Computed values

Heusler MnCo2Ti (space group Fm-3m), on the lattice of MnCo2Sn by revTPSS (remark: doubtful) → net magnetic moment μ 1.26 μ_B/atom
Mn3Ga2Al (space group Cmmm), +3% shear strain between [010] and [001] by r²SCAN → net magnetic moment μ 1.40 μ_B/atom
anti-ThCr2Si2-type BiGd<sub>2</sub>O<sub>2</sub>, +1% uniaxial strain parallel to [001] by HSE → net magnetic moment μ 2.80 μ_B/atom
Co<sub>2</sub>YP<sub>2</sub> (space group I4/mmm), under biaxial strain of -0.8% in the (100) plane by HSE → net magnetic moment μ 0.36 μ_B/atom
CoIr<sub>4</sub> (space group R-3m) by HISS → net magnetic moment μ 0.43 μ_B/atom
Y2MoO2 (space group I4/mmm) by WC (remark: not the ground state) → net magnetic moment μ 0.77 μ_B/atom
Ir<sub>7</sub>Fe (space group Fm-3m), under 15 GPa pressure by AM05 (remark: not the ground state) → net magnetic moment μ 0.17 μ_B/atom
Rh<sub>2</sub>Ni (space group I4/mmm), in the IrRh<sub>2</sub> lattice by r²SCAN → net magnetic moment μ 0.97 μ_B/atom
D03 Fe<sub>3</sub>Ge, +1.2% uniaxial strain parallel to [111] by HSE → net magnetic moment μ 2.13 μ_B/atom [measured: unstrained Fe3Ge (Fm-3m): saturation moment per atom 1.323 μB (saturation magnetisation)]
AlCo<sub>2</sub>Si (space group Fm-3m) by TPSS → net magnetic moment μ 0.29 μ_B/atom
V2CN (space group P3m1), on the lattice of Ta2CN by TPSS → net magnetic moment μ 0.75 μ_B/atom
RhSrF<sub>6</sub> (space group R-3) by OFR2 → net magnetic moment μ 0.12 μ_B/atom
RuMn<sub>2</sub>Si (space group Pmmm) by optB86b-vdW (remark: doubtful) → net magnetic moment μ 0.50 μ_B/atom
Ga<sub>2</sub>InCo<sub>4</sub>Mn (space group Pmmm) by AM05 → net magnetic moment μ 0.59 μ_B/atom
IrBaF<sub>6</sub> (space group R-3m), under biaxial strain of -0.75% in the (11-20) plane by LDA → net magnetic moment μ 0.12 μ_B/atom
VTe2 (space group P63mc) by BEEF-vdW → net magnetic moment μ 0.40 μ_B/atom
OsCsF<sub>6</sub> (space group R-3m), sheared by +1.2% between the [1-100] and [11-20] axes by PBEsol+SOC → net magnetic moment μ 0.35 μ_B/atom
VFeF6 (space group R-3) by optB88-vdW → net magnetic moment μ 0.38 μ_B/atom
CuFeN (space group P4/nmm), under 4 GPa pressure by BEEF-vdW → net magnetic moment μ 0.70 μ_B/atom
FeCoNi2 (space group P4/mmm), +1% biaxial strain in the (001) plane by r²SCAN → net magnetic moment μ 1.50 μ_B/atom
Au<sub>5</sub>Mo (space group Cmmm) by r2SCAN+rVV10 (remark: not the ground state) → net magnetic moment μ 0.50 μ_B/atom
CrWHf<sub>4</sub> (space group P4/mmm) by HSE → net magnetic moment μ 0.09 μ_B/atom
InAu<sub>2</sub>Ti<sub>3</sub> (space group P4/mmm) by r²SCAN → net magnetic moment μ 0.47 μ_B/atom
RuCrZrTi (space group P4mm) by OFR2 → net magnetic moment μ 0.39 μ_B/atom